* Ge<sub>2</sub>RuI<sub>6</sub> (space group C2/m): HSE06 theoretical E<sub>g</sub>^dir 1.29 eV
* Li<sub>2</sub>Al<sub>2</sub>SeSCl<sub>4</sub> (space group P1): HSE06 theoretical E<sub>g</sub>^dir 5.28 eV
* Mg3PN (space group Pm-3m): HSE06 theoretical E<sub>g</sub>^dir 2.50 eV
* Sr2CuO3 (space group Immm): r²SCAN+rVV10 theoretical E<sub>g</sub>^dir 1.24 eV; vs lab value: optical gap 1.5 eV (roughly, the absorption edge, at an unstated temperature)